DFT results

At the revPBE level, alpha-tungsten silicide shows a wavenumber of the lowest-lying optical phonon at the Brillouin zone centre (negative if imaginary) of 256.0 cm⁻¹. At the DFT-r2SCAN level, hexagonal yttrium nickel manganite (Y₂NiMnO₆) in P6̄m2, #187 shows a net spin moment of 0.42 Bohr magnetons per atom. Measurements on Y2NiMnO6 (P21/c) find a saturation moment per atom of 0.485 μB (polycrystal, magnetisation at 5 K and 5 T). At the DFT-PBEsol level, rhombohedral ScAlN₂ in R3̄m, #166 ((101̄0) plane strained biaxially by +1%, remaining dimensions unchanged) (remark: doubtful) shows an electron effective mass of 0.36 m0. At the DFT-PBE level, magnesite (magnesium carbonate) in R3̄c, #167 shows a mean atomic volume of 9.6 Å³/atom. In the lab, it shows a volume of 9.32 Å³/atom (diffraction). At the PET-MAD-S 1.6 (machine-learned potential) level, InGaO3 in R-3 (-1.2% biaxial strain in the (0001) plane) shows a mean atomic volume of 11.0 Å³/atom. As measured, unstrained InGaO3 (P63/mmc) has a volume of 11.42 Å³/atom (diffraction). According to DFT-PBEsol, cubic Mo₄InSe₈ in F4̄3m, #216 (uniaxial strain ε = -1.5% along [110]) (remark: doubtful: the cells may differ in a second way, such as a distortion that only some of them made, so their differences needn't come from the stated change) has an average strain perpendicular to the loading direction of 0.647 %. At the rVV10 level, monoclinic Sn₄SSeTe₂ in Pm, #6 shows an a-axis length of 4.760 Å, a b of 4.335 Å, a cell parameter along the c axis of 12.07 Å, a D_calc of 5.607 g cm⁻³, an average nearest-neighbour interatomic distance of 2.812 Å and a lattice parameter β (conventional cell) of 90.37 °. According to PBE+D3(BJ), cubic Li₂CuBi in Fm3̄m, #225 (at a pressure of 8 GPa) has a calculated bandgap energy of 0.00 eV. According to DFT-PBEsol, tetragonal BaZrO₂Cl₂ in P4mm, #99 has an electron effective mass of 0.72 m0. At the DFT-PBEsol level, AlPO4 in I-4 (-1% biaxial strain in the (001) plane) shows a mean atomic volume of 15.4 Å³/atom. As measured, unstrained AlPO4 (I-4) has a volume of 12.94 Å³/atom (diffraction). At the DFT (LDA) level, In2BrI in Cm (-2% biaxial strain in the (001) plane) shows an electron effective mass of 0.15 m0. At the DFT (LDA) level, orthorhombic Fe₂Pt₃PdNi₂ in Pmm2, #25 shows a calculated bandgap energy of 0.00 eV.